r²SCAN+D3(BJ) gives orthorhombic CuGeO3 (under uniaxial strain of -1% in the [010] direction) (remark: not the ground state) a volume of 11.7 Å³ per atom. Measurements on unstrained CuGeO3 (Pmma) find a volume of 11.98 Å³/atom (diffraction).

TASK gives TaVS5 (P-1) a density of states within about 0.4 eV of the Fermi level of 0.423 states/eV per atom.

optB86b-vdW gives CaY2SnO6 (R3) (remark: doubtful) a hole mass (harmonic mean over directions) of 2.384 m_e.

revTPSS predicts that Nb5Ge (Cmmm) (remark: doubtful: it includes the strain energy of another functional's geometry) has an energy of formation of -0.21 eV per atom.